Computed values

Calculations on a sheet of orthorhombic GeS (Pnma) (1 layer) with PBE0@PBE yield an EA of 2.68 eV. In the lab, GeS (Pnma) shows an electron affinity of 4.11 eV (photoemission ionisation energy minus band gap).
Calculations on a two-dimensional structure of ordered W0.5Mo0.5S0.5Te1.5 (Pmc21, orthorhombic) (2 ML) with MS2 (remark: doubtful) yield an EA of 3.70 eV.
With HSE06 hybrid DFT, we obtain for Pb3Sn2SSe4(11-20) surface (R3m, rhombohedral) (6.4 Å thick) an EA of 3.76 eV.
With PBE+D3(BJ), we obtain for a sheet of SbVC2 (R3m) (1 layer) (remark: doubtful) an EA of 5.26 eV.
Calculations on SnGeSi4(11-20) surface (P3m1, trigonal) (4.0-Å-thick slab passivated with hydrogen) with r2SCAN meta-GGA yield an EA of 2.93 eV.
Calculations on ordered ZnSe0.2Te0.8(11-20) surface (R3m, rhombohedral) (8.5 Å thick) with WC yield an EA of 3.40 eV.
Calculations on TiGe2O6(001) surface (C2, monoclinic) (17.6 Å thick) with optB88-vdW yield an EA of 4.55 eV.
With PBEsol+D3(BJ), we obtain for the (11-20) surface of MgZnO2 (P3m1) (4.9 Å film) an EA of 3.17 eV.
Calculations on the (010) surface of In3GaSb4 (Cm) (11.6 Å film) with DFT-LDA yield an EA of 4.28 eV.
Calculations on TiWO5(100) surface (Pmn21, orthorhombic) (3.8 Å thick) with GGA-PBE yield an EA of 4.25 eV.
With RPBE, we obtain for the (110) surface of tetragonal GeS2 (I-42d) (9.8 Å film) an EA of 4.50 eV.
Calculations on HgTiN2(11-20) surface (P3m1, trigonal) (5.1 Å thick) with DFT-LDA yield an EA of 3.67 eV.